Cs3Fe3O2Cl8 [Imm2] was studied in r2SCAN+U, where its calculated electronic band gap equals 2.84 eV. As measured, SiH3I (P21/c) has a volume of 19.59 Å³/atom (diffraction). SiH3I [Cmc2_1] was studied in r2SCAN+D4, where its volume per atom equals 20.3 Å³/atom.